In2AlP2As (P3m1)
functional: LDA
computed energy gap: 0.74 eV

Be12V (I4/mmm), +1% biaxial strain parallel to (001)
functional: PBEsol
computed energy gap: 0.00 eV
experiment: unstrained Be12V (I4/mmm): band gap = 0 eV (a metal, no gap)

GaAlPAs (Pmm2), uniaxial [010] strain of -0.8%
functional: PBE0@PBE
computed energy gap: 2.45 eV

hexagonal CdTe, under 1.5 GPa pressure
functional: HSE06@PBE
computed energy gap: 1.43 eV
experiment: CdTe (P63mc): band gap = 1.47 eV (film, UV-Vis absorption)

LiMnPO4 (P-421m)
functional: PBEsol
remark: not the ground state
computed energy gap: 2.15 eV

YSc2N3 (P-3m1)
functional: PBE0
remark: doubtful: the step to a band edge, which was taken from another method's bands, may not hold here
computed energy gap: 1.61 eV

Pb2ZrTiO6 (P4/mmm)
functional: PBE
computed energy gap: 2.22 eV

Mg2SnSe6Te, freestanding sheet
functional: PBE
computed energy gap: 1.04 eV

h-BN (P63/mmc), uniaxial [11-20] strain of +1.6%
functional: GW (G0W0@PBE)
computed energy gap: 5.00 eV
experiment: unstrained BN (hexagonal, P63/mmc): band gap = 5.9 eV (direct)

SrHfP2 (R-3m), under 2 GPa pressure
functional: LDA
computed energy gap: 0.00 eV

InPS4 (I-4), +1% biaxial strain parallel to (001)
functional: PBE0@PBE
computed energy gap: 4.11 eV
experiment: unstrained InPS4 (I-4): band gap = 3.44 eV

Pb2ScTaO6 (Pmm2)
functional: HSE06
computed energy gap: 3.54 eV

WSSe (P-3m1), uniaxial [11-20] strain of +2%
functional: GW (G0W0@PBE)
remark: doubtful
computed energy gap: 1.17 eV
experiment: WSSe (P3m1): optical gap = 1.89 eV (film, 1 layer, 4 K, reflectance contrast and photoluminescence)

Sn3Ge5C2 (Imm2)
functional: revTPSS
computed energy gap: 0.00 eV

alpha-CsSnBr3, +1% biaxial strain parallel to (110)
functional: GW (G0W0@PBEsol)
computed energy gap: 1.16 eV

LiAsCr4O8 (Imm2)
functional: HSE06
computed energy gap: 2.56 eV